| Formula | Symmetry | Case | Method | Remark | Result | expt. |
|---|---|---|---|---|---|---|
| Al5Te6 | C2/m | on the lattice of In5Te6 | DFT (PBEsol) | - | Debye temperature ΘD from the average sound velocity 193.0 K | - |
| HgMgSeTe | R3m | - | r2SCAN meta-GGA | without LO-TO splitting | highest optical phonon frequency at Γ 288 1/cm | - |
| Ba3CaS4 | Pm-3m | - | HSE06 hybrid DFT | - | computed band-gap energy 3.20 eV | - |
| H4MnAs3NS6 | R3 | +1.5% (0001) biaxial strain | DFT (PBEsol) | - | magnetic moment 0.33 μ_B/atom | - |
| ZrCuGa | P6_3/mmc | - | OFR2 | - | density of states N(E) averaged over approximately EF ± 0.2 eV 0.764 states/eV per atom | - |
| Hf3Co6B3Si2Ge | Fmm2 | - | r2SCAN meta-GGA | - | d_max from Hf to its first coordination shell 3.066 angstrom | - |
| Ba2Ca2AsBiS | I4mm | - | r2SCAN meta-GGA | - | me* 0.26 m₀ | - |
| Mg3VNi4 | R-3m | uniaxial strain ε = -2.4% along [11-20] | r2SCAN meta-GGA | - | density of states N(E) averaged over approximately EF ± 0.2 eV 0.759 states/eV per atom; ΔE vs. the undeformed cell 3.403 meV atom⁻¹; uniaxial tensile stress (negative in compression) -3.164 GPa | - |
| Hf2RePt | P4/mmm | - | PET-OMAD-S (machine-learned potential) | - | GH 84.44 GPa; Young's modulus E in the Hill approximation 221.2 GPa; elastic stiffness constant C11 306.0 GPa; elastic stiffness constant C12 145.5 GPa; elastic stiffness constant C13 137.5 GPa; elastic stiffness constant C33 290.0 GPa | - |
| Ag2AlF5 | Immm | - | DFT (PBEsol) | - | me* 0.54 m₀ | - |
| Rb3ErV2O8 | P-3m1 | - | PBEsol0 | not the ground state | magnetic moment 0.21 μ_B/atom | - |
| Cs3H2F | Immm | - | r2SCAN meta-GGA | - | computed band-gap energy 3.14 eV | - |
| Ge7S2SeTe4 | R3m | -0.8% (0001) biaxial strain | DFT (PBEsol) | - | average volume per atom 23.3 Å^3/atom | - |
| TaMo15 | Pm-3m | +1% (001) biaxial strain | r2SCAN meta-GGA | doubtful | ΔE vs. the undeformed cell 5.702 meV atom⁻¹ | - |
| Ca2MoSeO8 | I-4 | +5.4% shear strain between [110] and [001] | r2SCAN meta-GGA | - | computed band-gap energy 4.18 eV | - |
| Ti2CN | C2/m | - | rMS-RPBEl | - | density of states N(E) averaged over approximately EF ± 0.2 eV 0.309 states/eV per atom | - |
| Sr3Ta2TiO9 | P-3m1 | - | MACE-MPA-0 (machine-learned potential) | - | GH 82.29 GPa; Young's modulus E in the Hill approximation 212.9 GPa; elastic stiffness constant C11 275.1 GPa; elastic stiffness constant C12 111.7 GPa; elastic stiffness constant C13 128.3 GPa; elastic stiffness constant C33 262.0 GPa | - |
| C6H4Br2O2S | Pc | +2% (001) biaxial strain | r2SCAN+D3(BJ)-ATM | - | average volume per atom 14.1 Å^3/atom | - |
| Cd2STe | R3m | R3m order with 12% unlike pairs | HSE06 hybrid DFT | - | computed band-gap energy 0.75 eV | - |
| CdNi5 | P-62m | - | DFT-LDA | doubtful: it includes the strain energy of another functional's geometry | E_form 0.10 eV atom⁻¹ | - |
| selenium dioxide | Pmc2_1 | -1.5% (100) biaxial strain | PBE0 | - | computed lowest direct band-gap energy E_dir 6.191 eV; median of the energy distribution of optical transitions 9.611 eV | - |
| SnTe | Pnma | +0.5% uniaxial strain along [010] | DFT (PBEsol) | doubtful: the gap is so narrow that the bands may be crossed or inverted | computed lowest direct band-gap energy E_dir 0.503 eV | unstrained SnTe (NaCl type, Fm-3m): band gap = 0.3 eV |
| wolframite-type magnesium tungstate | - | +0.5% (001) biaxial strain | M06-SX | - | computed lowest direct band-gap energy E_dir 5.662 eV | MgWO4 (P2/c): optical gap = 4.17 eV (at an unstated temperature, by ultraviolet–visible spectroscopy, on a sample made by solid-state reaction) |
| Cu3Au-type PtNi3 | - | +3.6% [110]/[001] shear strain | PET-OMat-S (machine-learned potential) | - | ΔE vs. the undeformed cell 5.764 meV atom⁻¹; shear stress σs 4.240 GPa | - |
| ZrIrSi | Pnma | - | MS1 | - | E_form -1.09 eV atom⁻¹ | - |
| SnBiSe3 | R-3 | - | HSE06+D3 | - | lattice constant a 7.023 angstrom; lattice parameter c 20.98 angstrom; mass density 6.277 g/cc; mean nearest-neighbour distance 2.629 angstrom; shortest center-to-vertex distance in the Bi coordination polyhedron 2.954 angstrom; d_max from Bi to its first coordination shell 3.001 angstrom | - |
| Sn3P4 | P-43m | -0.8% biaxial strain in the (111) plane | mBJ | - | me* 0.35 m₀ | - |
| YRh3B2 | P6/mmm | - | r2SCAN meta-GGA | - | bulk elastic modulus 224 GPa | - |
| cobalt antimonate | P-31m | - | r2SCAN meta-GGA | - | magnetic moment 0.33 μ_B/atom | - |
| C11H15CuCl2N2O2 | P1 | - | r2SCAN+D3(BJ) | - | hole effective mass (harmonic mean over directions) 3.417 m₀ | - |
| SrPd2Si2 | P4/nmm | - | DFT (PBEsol) | - | lattice constant a 4.254 angstrom; lattice parameter c 9.985 angstrom; mass density 6.555 g/cc; mean nearest-neighbour distance 2.618 angstrom | - |
| TaW3S7Te | P3m1 | - | r2SCAN meta-GGA | - | density of states N(E) averaged over approximately EF ± 0.4 eV 0.202 states/eV per atom | - |